Calculated properties

With LAK, we obtain for tetragonal zircon bismuth vanadium tetraoxide a ΔEf of -2.21 eV/atom.
With DFT (PBEsol), we obtain for the ordered Mg0.5Cd0.5Te (11-20) surface [R3m, no. 160] (film thickness 6.9 Å) a surface energy of 0.34 J/m2.
With DFT (PBE), we obtain for the (010) surface of NiAgAl2 [C2/m] (7.1 Å film) an average distance from each atom to its closest neighbor of 2.536 angstrom, a separation of the film's two opposite outermost atomic planes of 5.821 angstrom and a minimum interatomic distance of 2.417 angstrom.
With HSEsol, we obtain for Ba2CaWO6 (barium calcium tungsten oxide) [I4/m, no. 87] a theoretical widest gap in the density of states around EF of 4.313 eV and a theoretical E_gap (HOMO-LUMO) of 4.313 eV. In the lab, it shows an optical gap of 3.6 eV (at room temperature, from the onset of optical absorption).
With DFT (PBEsol), we obtain for BaRh2AsP [I4mm] a DOS within ~0.2 eV of EF of 0.628 states/eV per atom.
Calculations on MnTe (manganese monotelluride) [P-3m1, no. 164] with DFT (PBEsol) yield a DOS within ~0.4 eV of EF of 0.454 states/eV per atom, a degree of spin polarisation around EF of 0.80 % and a highest spin moment of any atom of 3.781 Bohr magnetons. Experiment gives MnTe (NiAs type, P63/mmc) an ordered moment of 5 μB (for Mn).
Calculations on the N_{O} defect (next to 2 Si) in ordered Ge0.25Si0.75O2 [P-4, no. 81] (1 out of 16) with DFT (PBEsol) yield a net spin magnetisation per cell of 1 Bohr magnetons and a highest spin moment of any atom of 0.519 Bohr magnetons.
Calculations on the (0001) surface of dhcp Co [P63/mmc] (10.1 Å film) with DFT (PBE) yield a surface energy of 2.12 J/m2. In experiments on Co (Fm-3m), the mean surface energy is 1.95 J/m² (solid-vapour, near melting point).
Calculations on the rock-salt magnesium monosulfide (0 0 1) surface (film thickness 7.8 Å) with AM05 yield a conduction band minimum below the vacuum level of 2.72 eV.
With DFT (PBEsol), we obtain for the alpha-aluminium (0 0 1) surface (film thickness 14.1 Å) a surface energy of 1.16 J/m2. Measurements on Al (Fm-3m) find a mean surface energy of 0.98 J/m².
With PBE+D3(BJ), we obtain for the V_{Ge}⁰ defect in antifluorite dimagnesium germanide (simulation box of 24 atoms) (remark: doubtful: the moment doesn't fit the electron count, so bands are partly filled on this k-mesh) a net spin magnetisation per cell of 0.814 Bohr magnetons and a highest spin moment of any atom of 0.025 Bohr magnetons.
Calculations on the (001) surface of BiAsO4 [I41/a] (5.9 Å film) with RPBE yield a conduction band minimum below the vacuum level of 4.59 eV.